Crystal; Symmetry; Case; Method; Remark; Calculated E_gap [eV]; experimental value
Sc2InY2N5; I4mm; -; DFT-LDA; -; 0.21; -
CaF2-type NiSi2; -; -2.25% (110) biaxial strain, out-of-plane dimension fixed; HSE06 hybrid DFT; -; 0.00; -
Ti4PtCu; Cmmm, no. 65; -; HSE06 hybrid DFT; -; 0.00; -
AgInSTe; I212121, no. 24; -; GW (G0W0@HSE06); -; 1.23; -
Be2AsN3; Cmc21, no. 36; external pressure of 10 GPa; DFT (PBEsol); -; 3.51; -
ordered Al1.5In0.5S3; Cm, no. 8; -; SCAN+rVV10; -; 2.81; -
SrCaNb2N2O4; I4mm, no. 107; -; HSE06 hybrid DFT; -; 3.40; -
SnHfSi2O8; P2/m, no. 10; -; DFT-LDA; -; 2.03; -
WV3N4; Cmm2; -; PBEsol+SOC; -; 0.00; -
H4PbNCl3; R3; +2.25% shear strain between [1-100] and [0001]; DFT-LDA; -; 2.46; -
AsTe3; Pmmm; on the lattice of SbTe3; N12-SX; -; 0.00; -
AgIn2Ga; Cm, no. 8; -; HSE06 hybrid DFT; -; 0.00; -
famatinite In0.25Ga0.75As; -; external pressure of 3 GPa; HSE06 hybrid DFT; -; 1.25; In0.25Ga0.75As (alloy, F-43m): band gap = 1.18 eV (film, strained on GaAs, optical measurement)
ordered Sr0.5Ca0.5O2; C2/m, no. 12; -; evGW0@r2SCAN; -; 5.88; -
Ta2TiCo9; P-3m1; -3% biaxial strain in the (0001) plane; r2SCAN+SOC; -; 0.00; -
K2SnBr4; C2/m, no. 12; -; TPSS; -; 2.50; -
γ-GaSe; R3m, no. 160; -; r2SCAN+rVV10; -; 1.40; band gap = 2.01 eV (295 K, photoluminescence peak)
ZrMoRu; I4mm, no. 107; -; SOGGA; -; 0.00; -
Ca2Cu4Te3Se; Cm; -; HSE06 hybrid DFT; -; 1.60; -
AgBO2; I-42d, no. 122; -; GW (G0W0@r2SCAN); -; 2.97; -
LiBa2AgBi2; P-6m2, no. 187; -; DFT (PBEsol); doubtful: two programs disagree under PBEsol; 0.00; -
AlGaZnO4; R3m, no. 160; -; HSE06 hybrid DFT; -; 3.78; -
Y3CuSnS7; P63, no. 173; -; r2SCANh; -; 2.56; -
CdZnSSe; P3m1, no. 156; -; HSE06 hybrid DFT; -; 2.23; Cd0.5Zn0.5S0.5Se0.5 (wurtzite, P63mc): band gap = 2.43 eV (film, 300 K, optical transmission)
Ta6CN2; P-31m, no. 162; -; HSE06 hybrid DFT; -; 0.00; -
CsLaIn2I6; R3, no. 146; +1.6% (0001) biaxial strain, out-of-plane dimension fixed; HSE06 hybrid DFT; -; 3.19; -
GaAl2B2N5; Cm; +5.4% shear strain between [001] and [010]; B3LYP; -; 4.91; -
Ba2AuN; R-3m, no. 166; -; HSE06 hybrid DFT; -; 1.20; -
La2SrSnO6; R-3; -; HSE06 hybrid DFT; -; 5.38; -
Ni3InSn2; P6/mmm, no. 191; -; HISS; -; 0.00; -
Cs2BaCaZnSe4; Cm, no. 8; ε_biax = +1% in the (010) plane; r2SCAN meta-GGA; -; 2.08; -
Se4I4BrCl3; P1; -; HSE06+D3(BJ); -; 1.68; -